Calculated properties

1. monoclinic HgMnCl₂ [C2/m], biaxially strained by +2.4% in the (010) plane: DFT (PBEsol) ε_⊥ (normal to the (010) plane) -0.701 %
2. rhombohedral ordered GaAsS₀.₅Te₂.₅ [R3m]: BEEF-vdW V/N 28 A^3/atom
3. tetragonal ordered CuIn₀.₅Ga₀.₅Te₂ [I4̄2m]: HSE06 hybrid DFT V/N 29 A^3/atom
4. monoclinic ThSrBr₆ [C2/m]: r2SCAN+D3(BJ) formation enthalpy -2.3 eV per atom
5. KLi6PO6 [R-3m]: PET-OMAD-S (machine-learned potential) V/N 9 A^3/atom
6. trigonal HgMnS₂ [P3m1]: DFT (PBEsol) formation enthalpy -0.3 eV per atom
7. orthorhombic ZnRbKSe₂ [Ima2]: MACE-MPA-0+D3(BJ) (machine-learned potential) K_0 25 GPa
8. cubic CaNaRb₂F₆ [Fm3̄m], at 6 gigapascals: r2SCAN meta-GGA V/N 15 A^3/atom
9. Zr4RhGe [I422]: DFT (PBEsol) K_0 135 GPa
10. BeZn4S4Te [R3m], -3.6% uniaxial strain along [11-20], other dimensions held: DFT (PBEsol) minimum optical phonon frequency ω_min at the Γ point (imaginary modes negative) 31.73 1/cm
11. tetragonal Cd₂AgZr [P4/mmm]: DFT (PBEsol) minimum optical phonon frequency ω_min at the Γ point (imaginary modes negative) 83.81 1/cm, phonon-limited basal-plane resistivity at 300 K 27.63 micro-ohm cm, ρ_c (phonon-limited, 300 K) 47.91 micro-ohm cm, λ_ep 0.554, electron mean free path at 300 K 3.351 nm
12. orthorhombic Pb₂Y [Cmcm], biaxially strained by +1.5% in the (100) plane: HSE06 hybrid DFT calculated band gap 0.0 eV
13. orthorhombic ZrSc₃ [Pmm2]: r2SCAN meta-GGA V/N 24 A^3/atom
14. hexagonal ZnPbSSe [P6₃mc]: PET-MAD-S 1.6 (machine-learned potential) minimum optical phonon frequency ω_min at the Γ point (imaginary modes negative) -41.04 1/cm
15. tetragonal CuBiSeO [P4/nmm]: PET-OMAD-S (machine-learned potential) average κ_L at 300 K 1.552 W/mK, lattice thermal conductivity perpendicular to the c axis at 300 K 1.995 W/mK, c-axis κ_lat at 300 K 0.666 W/mK, mean κ_lat of the monoisotopic crystal at T = 300 K 1.554 W/mK; vs measured: thermal conductivity 0.52 W/(m K) (298 K, lattice part, undoped, electronic part subtracted via Wiedemann-Franz), thermal conductivity 1.3 W/(m K) (polycrystal, 97.5% dense, 295 K, less the electrons' part, laser flash with Debye-model heat capacity), thermal conductivity 1 W/(m K) (polycrystal, 298 K)
16. 2H-ZnS, +2.4% axial strain in the [112̄0] direction: r2SCAN meta-GGA average transverse strain -0.718 %